Simulation summary

2H-tungsten(IV) selenide (space group P6_3/mmc), -2.4% uniaxial strain along [0001] by PBE+D3(BJ) (remark: without LO-TO splitting) => highest Γ-point phonon frequency 308 cm⁻¹ [experiment: unstrained WSe2 (P63/mmc): highest zone-centre phonon 310 cm⁻¹ (resonant Raman scattering)]